Computed values

CTe2 (space group Pbcn), at 1 GPa by r²SCAN+D3(BJ) -> average volume per atom 31.4 Å3/atom
Co3Si (space group Pm-3m), spin-paired calculation by MS1 -> average volume per atom 10.1 Å3/atom
α-NaHg, under an applied pressure of 3 GPa by PBEsol -> average volume per atom 21.8 Å3/atom; vs observed: NaHg (Cmcm) at ambient pressure: volume = 25.26 Å³/atom (diffraction)
Ni2In-type dicobalt germanide by BEEF-vdW -> average volume per atom 11.6 Å3/atom
Ti3PO2 (space group P-3m1) by HSE06 -> average volume per atom 11.3 Å3/atom
In6WO12 (space group R-3) by r2SCAN -> average volume per atom 12.4 Å3/atom; vs observed: volume = 12.19 Å³/atom (diffraction)
Ti3S4Te2 (space group C2/m) by r²SCAN+D3(BJ) -> average volume per atom 22.9 Å3/atom
Hf3SnO8 (space group R-3m), at 15 GPa by r2SCAN -> average volume per atom 10.2 Å3/atom
Y3FeAl5 (space group P-62m) by SOGGA (remark: not the ground state) -> average volume per atom 19.6 Å3/atom
In2PSb (space group P-4m2), under an applied pressure of 3 GPa by PBEsol -> average volume per atom 22.6 Å3/atom
In3GaAl6As6Sb4 (space group C2), under uniaxial strain of -1% in the [100] direction by r2SCAN -> average volume per atom 27.0 Å3/atom
CoWSb2 (space group P6_3/mmc) by PET-OMat-S (machine-learned potential) -> average volume per atom 18.6 Å3/atom
Ba3Ge4 (space group Cmmm), -1.5% equibiaxial strain in (001) by r2SCAN -> average volume per atom 31.0 Å3/atom; vs observed: unstrained Ba3Ge4 (Cmmm): volume = 31.12 Å³/atom (diffraction)
Zr2TiCo3Cu6 (space group Cmmm) by PBEsol -> average volume per atom 12.7 Å3/atom
Hf5ScRh4 (space group P4/mmm) by r2SCAN -> average volume per atom 18.2 Å3/atom
BaRuAs (space group P4/nmm) by BEEF-vdW -> average volume per atom 29.3 Å3/atom
sodium orthophosphate (Na3PO4) (space group I-42m) by r2SCAN -> average volume per atom 13.4 Å3/atom
thortveitite (scandium pyrosilicate) (space group C2/m), under an applied pressure of 10 GPa by rigid-ion Morse (force field) -> average volume per atom 11.1 Å3/atom; vs observed: Sc2Si2O7 (C2/m) at ambient pressure: volume = 11.47 Å³/atom (diffraction)
MoCo3Si5 (space group P3m1) by mBEEF -> average volume per atom 12.9 Å3/atom
1T-palladium ditelluride by r2SCAN -> average volume per atom 25.1 Å3/atom; vs observed: volume = 23.90 Å³/atom (113 K, diffraction)
Sc4Ag2MgAl (space group R-3m), +0.75% uniaxial strain along [11-20] by PET-OMat-S (machine-learned potential) -> average volume per atom 20.9 Å3/atom
bcc elemental tin (space group Im-3m), under an applied pressure of 1.5 GPa by GFN1-xTB (tight binding) -> average volume per atom 19.5 Å3/atom; vs observed: Sn (I41/amd) at ambient pressure: volume = 27.05 Å³/atom (diffraction)
Ti2P2O9 (space group P2_1/c), under uniaxial strain of -1.6% in the [010] direction by MACE-MPA-0 (machine-learned potential) -> average volume per atom 16.0 Å3/atom; vs observed: unstrained Ti2P2O9 (P-1): volume = 14.88 Å³/atom (diffraction)
PbNbNO2 (space group P4/mmm) by rSCAN -> average volume per atom 13.3 Å3/atom
BaPtIrGa2 (space group I-4m2) by r2SCAN -> average volume per atom 21.0 Å3/atom
CaTiH6 (space group R-3) by PBEsol -> average volume per atom 10.1 Å3/atom
WMo2SnSe8 (space group P3m1) by vdW-DF2 -> average volume per atom 24.9 Å3/atom
In4N2AsSb (space group P-4m2), under uniaxial strain of +0.5% in the [100] direction by r2SCAN -> average volume per atom 22.7 Å3/atom
Fe7Ni (space group Cmmm), +2.4% biaxial strain in the (001) plane by PET-OMat-S (machine-learned potential) -> average volume per atom 11.8 Å3/atom
cesium bisulfide (CsHS) (space group P2_1/m) by PBEsol -> average volume per atom 29.5 Å3/atom
FeZn2Al6 (space group P-62m) by PBEsol -> average volume per atom 14.7 Å3/atom
MgMnZn2N (space group P4/mmm) by LAK (remark: not the ground state; doubtful) -> average volume per atom 15.2 Å3/atom